DFT results

Q: What does PET-OMat-S (machine-learned potential) give for the potassium iodide KI (Fm-3m)?
A: The volume per atom is 46.4 Å³ per atom.
Experimentally, it has a volume of 43.78 Å³/atom (diffraction).

Q: What does PET-MAD-S 1.6 (machine-learned potential) give for intermetallic PtAuBiSn (P3m1)?
A: The volume per atom is 23.3 Å³ per atom.